r²SCAN+rVV10 gives the neutral $\mathrm{Sn_{In}}$ defect in Au$_4$Ag$_5$InSn$_2$ (space group P3m1) (48-site supercell) a density of states within about 0.4 eV of the Fermi level of 0.289 states/eV per atom.

DFT (r2SCAN) predicts that the (11$\bar{2}$0) surface plane of TiCoAl$_2$ (space group R3m) (4.3 Å thick) has a surface energy of 1.54 J/m².

hybrid DFT (HSE06) predicts that the (100) surface of MgPdGa (space group Pnma) (5.8 Å film) has a work function of 3.61 eV.

DFT (PBEsol) predicts that the (10-10) surface of TaIrCo (space group P63/mmc) (11.0 Å film) has a work function of 3.87 eV.

DFT (PBEsol) predicts that Mg$_5$In$_6$Ga (space group Immm) has a volume of 22.3 Å³ per atom.

MACE-MPA-0 (machine-learned potential) predicts that Rh substituting for Co in MnCoGe (space group P63/mmc) (1 in 12) has a substitution energy of -0.14 eV.

HSEsol gives the neutral $\mathrm{V_{Mg}}$ defect (next to 1 Al, 10 Mg and 1 Sn) in Mg$_{14}$AlSn (space group P312) (48-site supercell) a density of states within about 0.4 eV of the Fermi level of 0.389 states/eV per atom.

When bulk CaAuIn2 (Cmcm) is measured, the band gap is 0 eV (metallic, no gap). HISS+SOC predicts that the (010) surface of CaAuIn2 (space group Cmcm) (10.8 Å film) has a computed band gap of 0.00 eV.